Calculated properties

orthorhombic Sc$_3$GaO$_6$ [Cmc2$_1$, no. 36]; HSE06; ε$_{inf}$: 4.06; refractive index n: 2.01; optical anisotropy Δn: 0.048; electronic zero-frequency reflectivity R(0): 0.113; clamped-ion polarisability: 13.3 Å³ per formula unit
Rb3YF6 [Fm-3m]; HSE06; ε$_{inf}$: 1.91; refractive index n: 1.38; optical anisotropy Δn: 0.000; electronic zero-frequency reflectivity R(0): 0.026; clamped-ion polarisability: 12.2 Å³ per formula unit
hexagonal LaSF (lanthanum fluorosulfide) [P6$_3$/mmc, no. 194]; HSE06; ε$_{inf}$: 4.93; refractive index n: 2.22; optical anisotropy Δn: 0.041; electronic zero-frequency reflectivity R(0): 0.144; clamped-ion polarisability: 7.98 Å³ per formula unit [expt.: LaSF (P4/nmm): refractive index 2.06 (at 589 nm, middle principal value)]
monoclinic RbC$_3$O$_3$ (rubidium rhodizonate) [C2/m, no. 12]; HSE06; ε$_{inf}$: 3.46; refractive index n: 1.86; optical anisotropy Δn: 0.543; electronic zero-frequency reflectivity R(0): 0.090; clamped-ion polarisability: 10.5 Å³ per formula unit
orthorhombic SrNbO$_2$N (strontium niobium oxynitride) [Ima2, no. 46]; r²SCAN (remark: has imaginary modes); ε$_{inf}$: 8.19; refractive index n: 2.86; optical anisotropy Δn: 1.036; electronic zero-frequency reflectivity R(0): 0.233; clamped-ion polarisability: 11.1 Å³ per formula unit; frequency of the highest polar LO mode: 976 cm^-1
monoclinic Cs$_2$CdBr$_4$ (cesium tetrabromocadmate) [P2$_1$/c, no. 14]; r2SCAN and r2SCAN+rVV10 (remark: has imaginary modes); ε$_{inf}$: 2.88; ionic dielectric constant ε$_{ion}$: 3.63; refractive index n: 1.70; optical anisotropy Δn: 0.029; electronic zero-frequency reflectivity R(0): 0.067; clamped-ion polarisability: 25.3 Å³ per formula unit
YVO3 [C2/c]; r2SCAN+U and HSE06; ε$_{inf}$: 4.69; ionic dielectric constant ε$_{ion}$: 12.9; refractive index n: 2.17; optical anisotropy Δn: 0.062; electronic zero-frequency reflectivity R(0): 0.136; clamped-ion polarisability: 7.53 Å³ per formula unit
orthorhombic BiB$_3$O$_6$ (bismuth triborate) [Pca2$_1$, no. 29]; r²SCAN; ε$_{inf}$: 4.15; ionic dielectric constant ε$_{ion}$: 15.9; refractive index n: 2.04; optical anisotropy Δn: 0.056; electronic zero-frequency reflectivity R(0): 0.117; clamped-ion polarisability: 10.8 Å³ per formula unit [expt.: BiB3O6 (C2): refractive index 1.8111 (at 589 nm, middle principal value); BiB3O6 (monoclinic, C2): electronic permittivity 2.9 (single crystal, along b, 300 K, polarized IR reflectivity)]
triclinic Ca$_2$FeTeO$_6$ [P$\bar{1}$, no. 2]; r2SCAN+U and HSE06; ε$_{inf}$: 3.76; ionic dielectric constant ε$_{ion}$: 12.0; refractive index n: 1.94; optical anisotropy Δn: 0.018; electronic zero-frequency reflectivity R(0): 0.102; clamped-ion polarisability: 13.8 Å³ per formula unit
tetragonal NiIrSbO$_6$ [P4$_2$nm, no. 102]; HSE06; ε$_{inf}$: 6.75; refractive index n: 2.60; optical anisotropy Δn: 0.140; electronic zero-frequency reflectivity R(0): 0.197; clamped-ion polarisability: 15.3 Å³ per formula unit
ScSeS [P-1]; HSE06; ε$_{inf}$: 8.35; refractive index n: 2.89; optical anisotropy Δn: 0.556; electronic zero-frequency reflectivity R(0): 0.236; clamped-ion polarisability: 10.9 Å³ per formula unit
BaSrCaWO6 [Cm]; HSE06; ε$_{inf}$: 3.88; refractive index n: 1.97; optical anisotropy Δn: 0.005; electronic zero-frequency reflectivity R(0): 0.107; clamped-ion polarisability: 16.8 Å³ per formula unit